Ba4Nd2Cu2O9 (P-4n2): calculated and measured properties

Volume
- calculated, DFT (r2SCAN): 16.33 Å³/atom
- calculated, r2SCAN+U: 16.34 Å³/atom
- experiment: 16.60 Å³/atom (diffraction)